DFT results

Within DFT (PBE), ZrWGe4 (P2) (+1.5% biaxial strain in the (001) plane, other dimensions held) is found to have a density of states within about 0.4 eV of the Fermi level of 0.373 states/eV per atom, an energy relative to the unstrained cell of 7.865 meV/atom and a mean in-plane stress, positive in tension of 4.987 GPa.
NbSc2MgO6 (R32) was studied in DFT (PBEsol), where its formation energy equals -2.88 eV per atom.
PbSiCO (P3m1) was studied in DFT (PBEsol), where its density of states within about 0.2 eV of the Fermi level equals 0.451 states/eV per atom.
Experiment gives SiC (F-43m) a bulk modulus of 225 GPa (β (3C), 298 K, from elastic constants). Within DFT (PBE), 3C-carborundum (F-43m) is found to have a bulk modulus of 213 GPa.
ordered Hg0.5Zn0.5Te (P63mc) was studied in MACE-MPA-0 (machine-learned potential), where its formation energy equals -0.32 eV per atom.
Within GW (G₀W₀@PBE), SnCO4 (I-4) (ε_biax = +2.4% in the (001) plane) is found to have a calculated smallest direct gap of 5.125 eV.
In the lab, BaTiO3 (Amm2) shows a = 3.981, b = 5.671, c = 5.69 Å (diffraction, on the paper's own axes). In the lab, BaTiO3 (P4mm) shows a density of 5.9 g/cm³ (single crystal, given as specific gravity). orthorhombic barium metatitanate was studied in DFT (PBE), where its lattice constant a equals 3.982 Å, its lattice constant b equals 5.808 Å, its lattice constant c equals 5.859 Å, its density equals 5.715 g/cm³ and its mean distance to the nearest neighbour equals 2.069 Å.
W2MoN3 (Amm2) (+1% biaxial strain in the (001) plane) was studied in MACE-MPA-0 (machine-learned potential), where its energy relative to the unstrained cell equals 5.228 meV/atom and its mean in-plane stress, positive in tension equals 8.326 GPa.
Measurements on AlAs (F-43m) find a density of 3.729 g/cm³ (300 K). Within DFT (PBE), wurtzite aluminium arsenide (P63mc) is found to have a lattice constant a of 4.045 Å, a lattice constant c of 6.647 Å, a density of 3.593 g/cm³ and a mean distance to the nearest neighbour of 2.480 Å.
Within Stillinger-Weber (force field), ordered Cd0.5Zn0.5S0.125Te0.875 (Cm) is found to have a lowest optical phonon at the zone centre (negative if imaginary) of 45.56 cm⁻¹.
NiIrCl6 (C2) (-3% uniaxial strain along [100]) was studied in PBE+D3(BJ), where its volume equals 21.2 Å³ per atom.
Within DFT (PBE), Cd4MgBaSb4 (P2/m) is found to have a shear modulus (Hill average) of 11.95 GPa and a Young's modulus (Hill average) of 32.37 GPa.
Ni4Lu3YSb4 (P-43m) (under 6 GPa) was studied in HSE03, where its calculated band gap equals 0.29 eV.
ordered K0.5Li0.5TaO3 (R3) was studied in DFT (PBE), where its lattice constant a equals 5.634 Å, its lattice constant c equals 14.09 Å, its density equals 6.481 g/cm³, its mean distance to the nearest neighbour equals 2.024 Å, its shortest distance from K to its first shell of neighbours equals 2.759 Å and its longest distance from K to its first shell of neighbours equals 2.956 Å.
ordered Ba0.5Sr0.5TiO3 (Cm) was studied in WC, where its volume equals 12.2 Å³ per atom.
Within PET-MAD-S 1.6 (machine-learned potential), Al2Ta3Ti3C4 (P-3m1) is found to have a bulk modulus of 160 GPa.
ZnCaO2 (P-4m2) was studied in DFT (PBEsol), where its volume equals 12.9 Å³ per atom.
PdCu5Sn2 (Pm) (-0.5% uniaxial strain along [100]) was studied in r2SCAN meta-GGA, where its calculated band gap equals 0.00 eV.
ordered Ta0.25Nb0.75As0.5P0.5 (Cm) was studied in MACE-MPA-0 (machine-learned potential), where its volume equals 16.5 Å³ per atom.
Within DFT-LDA, PdSiAs (F-43m) is found to have a formation energy of -0.18 eV per atom.
Mo2HfN3 (P-6m2) (ε_biax = +3% in the (10-10) plane) was studied in DFT (PBE), where its volume equals 11.1 Å³ per atom.
Measurements on Hf0.5Ti0.5O2 (orthorhombic, Pbcn) find an optical gap of 3.42 eV (film, annealed, indirect allowed transition, XPS Hf:Ti 0.38:0.62, optical absorption). Within HSE06 hybrid DFT, ordered Hf0.5Ti0.5O2 (Cmmm) is found to have a calculated band gap of 3.62 eV.
Ru6Ta5Ti (P2/m) (under 12 GPa) was studied in LDA (VWN), where its density of states within about 0.4 eV of the Fermi level equals 0.596 states/eV per atom.
trigonal elemental selenium (P3221) was studied in PBE+D3(BJ) (remark: doubtful), where its energy relative to the Pm-3m structure equals -101.1 meV/atom.